Computed values

compound & symmetry & case & functional & result & expt. \\
\hline
SrYSi4N7 & P63mc & - & r2SCAN meta-GGA & average volume per atom 11.8 Å3/atom & volume 11.57 Å³/atom (diffraction) \\
(1 0 0) B1 ScSb surface & - & - & r2SCAN+rVV10 & electron work function 4.33 eV & - \\
Si: the Si(001) surface with 6 O added, structure daa12c & - & - & our DFT code (PBEsol) & energy referenced to the starting point -0.37 eV & - \\
cadmium tin chloride (CdSn$_{2}$Cl$_{6}$) & R-3m, #166 & (01-12) face & r2SCAN+rVV10 & E$_{surf}$ 0.17 J/m2 & - \\
CCH|Ge1Si2|NC at −1.5% strain with 11×10¹² electrons per cm² & - & - & Quantum ESPRESSO (PBE, charged gate) & Stark shift of the band gap 95 meV & - \\
lithium yttrium titanium oxide (LiYTiO$_{4}$) & Pnma, #62 & - & r2SCAN meta-GGA & crystal density 3.76 g/cm3; energy above the convex hull of competing phases 84 meV/atom; cohesive energy 6.39 eV atom⁻¹ & - \\
LuOsGa3 & Pm-3m & interstitial H & r2SCAN meta-GGA & E$_{b}$ of one added H atom -0.38 eV; volume occupied by a single inserted H atom 4.0 Å^3; ΔM$_{tot}$ of the cell on adding one H atom 0.00 Bohr magnetons & - \\
Rh on Rh(100), at 640 K and 3 ML/s & - & - & DFT (PBE) & terrace diffusion barrier 0.912 eV; step-edge descent barrier 1.21 eV & - \\
cesium bismuth fluoride (Cs$_{2}$BiF$_{5}$) & Cmcm, #63 & - & HSE06 hybrid DFT & calculated minimum vertical gap between the valence and conduction bands 6.59 eV & - \\
(0 0 1) CrB-type NbB surface & Cmcm, #63 & - & DFT (PBE) & E$_{surf}$ 3.21 J/m2 & - \\
B1 CdO & - & - & HSE06 hybrid DFT & calculated minimum vertical gap between the valence and conduction bands 2.35 eV & smallest direct gap 2.22 eV (polycrystal, optical, degenerate n-type, annealed at 800 C, Burstein-shifted, photocurrent spectroscopy) \\
Sr$_{2}$SCl$_{2}$ & P-3m1, #164 & - & r2SCAN+rVV10 & E$_{exf}$ 13.3 meV/Å^2 & - \\
TcPt3B & P-3m1 & - & r2SCAN meta-GGA & average volume per atom 13.3 Å3/atom & - \\
scheelite-type PbWO$_{4}$ & - & - & r2SCAN+rVV10 & E$_{form}$ -2.11 eV atom⁻¹ & formation enthalpy -1121.3 kJ/mol, or -1.9369 eV/atom (tetragonal, 298 K) \\
ScCo2B2C & I4/mmm & - & r2SCAN meta-GGA & magnetic moment 0.00 Bohr magnetons per atom & - \\
SnS–SnSe alloy (30% SnSe) doped with Na to 10^19.6 cm⁻³ and grown at 700 °C at anion share 1 & - & - & HSE (33% exact exchange) defect energies in mass action & log10 p (cm^-3) 19.86; base-10 logarithm of the equilibrium solubility in cm⁻³ 20.19; supersaturation Δμ -0.202 eV & - \\